Computed values

GaAl4As2Sb3 [I-4m2], -1% biaxial strain in the (001) plane | hybrid DFT (HSE06) | theoretical E_g^dir: 1.676 eV | elastic strain energy: 1.775 meV per atom | mean in-plane normal stress in the tension-positive convention: -1.020 GPa
Mg5Pd4Pt [#123], +2.25% shear deformation between [100] and [001] | DFT (r2SCAN) | average nearest-neighbor distance ⟨d_NN⟩: 2.705 Å | shortest Pd nearest-neighbour distance: 2.703 Å | longest Pd bond length in the first coordination shell: 3.374 Å
Hf2Nb2B3 [#12], +1% equibiaxial strain in (001) | PET-OMAD-S (machine-learned potential) | elastic strain energy: 3.114 meV per atom | mean in-plane normal stress in the tension-positive convention: 3.282 GPa
P2S2Te [#139] | DFT (r2SCAN) | density: 4.211 g/cm3 | average nearest-neighbor distance ⟨d_NN⟩: 2.582 Å | unit cell dimension a: 4.199 Å | lattice parameter c: 11.35 Å | average nearest-neighbor distance at the 4-coordinate P site: 2.366 Å
TaNb2Cu2Al7 [Cm] | WC | density of states N(E) averaged over approximately E_F ± 0.4 eV: 0.544 states/eV per atom
Nb5MnAu4 [P4/mmm] | BEEF-vdW | density of states N(E) averaged over approximately E_F ± 0.2 eV: 0.953 states/eV per atom
Al5Sb4As [#166] | HSE12s | density of states N(E) averaged over approximately E_F ± 0.2 eV: 0.378 states/eV per atom
Mg3Hg4Se2Te5 [#160], +1.6% [0001] uniaxial strain, lateral dimensions fixed | hybrid DFT (HSE06) | theoretical E_g^dir: 0.511 eV | elastic strain energy: 1.744 meV per atom | uniaxial stress σ (positive in tension): 1.079 GPa
HfTaWN3 [#156] | PET-OMAD-S (machine-learned potential) (remark: without LO-TO splitting) | ω_max(Γ): 608 cm-1
Sc3Au2Zn [#123] | SevenNet-l3i5 (machine-learned potential) | cell volume per atom: 19.7 A^3/atom
MoSi3C4 [#25], Pmm2 site ordering | hybrid DFT (HSE06) | density of states N(E) averaged over approximately E_F ± 0.4 eV: 0.162 states/eV per atom
Al5As4P [#82] | DFT (r2SCAN) | polycrystalline shear wave velocity: 3.668 km/s | Debye temperature derived from elastic moduli: 430.6 K
A-type Y2O3 [P-3m1] | DFT (r2SCAN) | C33: 183.3 GPa | C44: 88.05 GPa | polycrystalline Poisson's ratio ν (Hill average): 0.347 | longitudinal wave speed c_L in a polycrystal: 6.308 km/s | polycrystalline shear wave velocity: 3.055 km/s | Debye temperature derived from elastic moduli: 429.0 K [observed: Y2O3 (Ia-3): Poisson's ratio 0.295 (293 K), longitudinal speed of sound 6.876 km/s (polycrystal, 99.99% dense, ultrasonic pulse-echo), transverse speed of sound 3.712 km/s (polycrystal, 99.7% dense, ultrasonic), Debye temperature 460 K (approximate)]
MgPdAu6 [#139], -1.6% equibiaxial strain in (001) | DFT (r2SCAN) | density of states N(E) averaged over approximately E_F ± 0.2 eV: 0.279 states/eV per atom | mean in-plane normal stress in the tension-positive convention: -1.587 GPa
ScIn3N4 [#215] | DFT (r2SCAN) | modulus of rigidity (Hill average): 50.91 GPa | VRH-averaged elastic modulus E: 136.4 GPa | C11: 178.2 GPa | C12: 123.2 GPa | C44: 76.83 GPa
3R beta-CuCNS | PET-MAD-S 1.6 (machine-learned potential) | cell volume per atom: 17.0 A^3/atom [observed: CuCNS (Pbca): volume 16.53 Å³/atom (diffraction)]
PtCoAl [#189] | MACE-MPA-0 (machine-learned potential) | formation energy from the elements: -0.44 eV atom⁻¹
CHN5O3 [#9], -1.6% uniaxial deformation along [001] | mTASK | theoretical E_g^dir: 4.365 eV
NpSn3 [#221] | DFT (r2SCAN) | density of states N(E) averaged over approximately E_F ± 0.4 eV: 0.802 states/eV per atom | maximum site-projected spin moment: 3.968 Bohr magnetons [observed: ordered moment 0.28 μB (for Np)]
TiTa3 [#225] | AM05 | bulk modulus B: 186 GPa
Cu2AlGaSSe3 [#1] | AM05 (remark: doubtful: it includes the strain energy of another functional's geometry) | formation energy from the elements: -0.51 eV atom⁻¹
InGa6As5Bi2 [#44] | vdW-DF-cx (remark: doubtful: it includes the strain energy of another functional's geometry) | formation energy from the elements: -0.16 eV atom⁻¹
La2GdAg [#139] | DFT (r2SCAN) | formation energy from the elements: -0.10 eV atom⁻¹
Ag3InGa2Se6 [#12], +4.5% [100] uniaxial strain, lateral dimensions fixed | DFT (r2SCAN) | average nearest-neighbor distance ⟨d_NN⟩: 2.672 Å | shortest Ag nearest-neighbour distance: 2.757 Å | longest Ag bond length in the first coordination shell: 2.955 Å